r2SCAN meta-GGA gives P replacing O (PO) in tetragonal GeO$_{2}$ (1 of 16 replaced) a calculated energy gap between occupied and unoccupied states of 0.714 eV.
HSE06@PBE predicts that alpha-KHF2 (I4/mcm) has a calculated largest energy gap near the Fermi level of 9.466 eV and a calculated energy gap between occupied and unoccupied states of 9.466 eV.
DFT-LDA gives Pd replacing Ru (PdRu) (next to 6 Pt and 6 Ru) in Ru$_{2}$Pt intermetallic (R32, #155) (1 of 16 replaced) a mean density of states in a window of roughly ±0.4 eV centred on E$_{F}$ of 1.209 states/eV per atom.
DFT (PBEsol) predicts that the (010) surface of NbIrSi (Pnma) (7.6 Å film) has an average nearest-neighbor distance ⟨d$_{NN}$⟩ of 2.454 Å, a geometric slab thickness excluding atomic radii of 5.976 Å and a closest atom–atom distance of 2.338 Å.
HSE06@PBE predicts that α-cristobalite SiO$_{2}$ (P4$_{1}$2$_{1}$2, #92) has a calculated lowest direct band-gap energy E$_{dir}$ of 7.263 eV. Experimentally, SiO2 (P42/mnm) has an optical gap of 8.75 eV (single crystal, 290 K, optical absorption threshold).
PBE0@PBE gives the monoclinic HfO$_{2}$(0 1 0) surface (P2$_{1}$/c, #14) (d$_{slab}$ = 7.8 Å) an IP of 5.39 eV.
rev-vdW-DF2 gives the Al$_{2}$CS(11$\bar{2}$0) surface (R$\bar{3}$m, #166) (d$_{slab}$ = 4.8 Å) an E$_{vac}$ − E$_{F}$ of 4.13 eV.
DFT (PBE) gives Zr replacing Nb (ZrNb) in ScTaNb$_{2}$Re$_{2}$ intermetallic (Imm2, #44) (doped with 8.33% zirconium) a mean density of states in a window of roughly ±0.4 eV centred on E$_{F}$ of 0.558 states/eV per atom.
DFT (PBE) predicts that Zr substituting for Y in M'-YTaO4 (P2/c) (1 in 4) has a calculated largest energy gap near the Fermi level of 3.812 eV and a calculated energy gap between occupied and unoccupied states of 0.000 eV. In experiments on YTaO4 (P2/c), the optical gap is 5.1 eV (at an unstated temperature, from absorption and luminescence, on a powder).
DFT (PBE) predicts that copper cadmium tin oxide (CuCdSn$_{2}$O$_{6}$) (R3, #146) (remark: doubtful: a missing or small moment may come from starting with too little spin, or none) has a mean density of states in a window of roughly ±0.4 eV centred on E$_{F}$ of 0.397 states/eV per atom and a maximum local spin moment of 0.000 μB.
HSE06@PBE gives the (100) surface of Cs2PdI6 (I4/mmm) (9.2 Å film) a calculated lowest direct band-gap energy E$_{dir}$ of 1.773 eV.
PBE+D3(BJ) gives Al replacing In (AlIn) in ordered In$_{0.25}$Ga$_{0.75}$Se$_{0.75}$S$_{0.25}$ (P3m1, #156) (1 of 4 replaced) an energy of substitution of -0.62 eV.
DFT (PBE) gives the (0 0 1) face of FeGa$_{3}$ intermetallic (P4$_{2}$/mnm, #136) (d$_{slab}$ = 16.4 Å) (remark: doubtful) a γ$_{surf}$ of 1.75 J/m^2.
r2SCAN meta-GGA predicts that a substitutional In dopant (InSn) in bct Sn (I4/mmm, #139) (1 of 32 replaced) (remark: doubtful: it includes the strain energy of another functional's geometry) has an energy of substitution of 0.00 eV.
r2SCAN meta-GGA predicts that In substituting for Pb (site 1 of 2) in Pb4SnTe5 (C2/m) (1 in 12) has an a-axis length of 7.939 Å, a b of 4.584 Å, a c of 18.91 Å, a mean dopant-site bond length (CN = 6) of 3.208 Å and a change in average atomic volume of -0.968 %.
r2SCAN meta-GGA predicts that Pb substituting for Ge in Co3PdGeSi3 (R3) (1 in 4) has a mean density of states in a window of roughly ±0.4 eV centred on E$_{F}$ of 0.366 states/eV per atom.